At the r2SCAN+D3(BJ) level, AsOF [Pna2₁] (+1% uniaxial strain parallel to [001]) shows a longest distance from O to its first shell of neighbours of 1.802 Å and a mean transverse strain of -0.250 %. According to PET-OMat-S+D3(BJ) (machine-learned potential), Ba₂SrCaSe₄ [Cmmm] has a formation energy of -2.02 eV/atom. According to PBEsol, Re₂GaC [R3m] has a formation energy of 0.29 eV/atom. At the PBEsol level, InZn₅ [P4/mmm] (remark: doubtful) shows a Drude plasma energy (mean over directions) of 10.14 eV, a Drude plasma energy (in the basal plane) of 10.45 eV, a Drude plasma energy (along c) of 9.491 eV, a resistivity times mean free path, ρλ (mean over directions) of 7.482 10⁻¹⁶ Ω m², a resistivity times mean free path, ρλ (in the basal plane) of 7.191 10⁻¹⁶ Ω m² and a resistivity times mean free path, ρλ (along c) of 8.140 10⁻¹⁶ Ω m². At the PBEsol level, YCuSnS₃ [Ama2] shows a static dielectric constant of 31.0. According to PET-OMat-S (machine-learned potential), Nb₂WB₆ [R3̄m] has a volume of 9.2 Å³/atom. At the r2SCAN+rVV10 level, HfTiSi [I4/mmm] (remark: doubtful: it includes the strain energy of another functional's geometry) shows a formation energy of -0.77 eV/atom. At the PBEsol level, PdNi₂Ga [P4/mmm] (+1.6% equibiaxial strain in (110)) shows a theoretical band gap of 0.00 eV. At the LDA level, CrAu₂Pd [P4/mmm] shows a magnetic moment of 1.03 μB/atom. According to PBEsol, MgZrN2 [R-3m] (remark: without LO-TO splitting) has a highest zone-center phonon of 626 cm-1. According to N12, BaB₂ZrS₃O₃ [P1] (remark: doubtful: it includes the strain energy of another functional's geometry) has a formation energy of -1.99 eV/atom. At the r²SCAN level, BaLaAu₂Sn₂ [P3̄m1] (uniaxial ε_[0001] = +1.5%, ε_⊥ = 0) shows a mean distance to the nearest neighbour of 3.029 Å, a shortest distance from Ba to its first shell of neighbours of 3.699 Å and a longest distance from Ba to its first shell of neighbours of 4.369 Å. According to rev-vdW-DF2, magnesium metasilicate post-perovskite has a volume of 8.3 Å³/atom. Experiment gives MgSiO3 (Pbca) a volume of 10.40 Å³/atom (diffraction). At the PET-OMAD-S+D3(BJ) (machine-learned potential) level, HfSe₂Cl₂ [P1̄] shows a volume of 22.9 Å³/atom. According to r²SCAN, Sc4FeRu3In4 [Imm2] has a bulk modulus of 120 GPa. According to LDA, ordered Zr₀.₂₅Ti₀.₇₅S₂ [R3̄m] (at 6 GPa) (remark: doubtful) has a lowest optical phonon at the zone centre (negative if imaginary) of 90.66 cm⁻¹.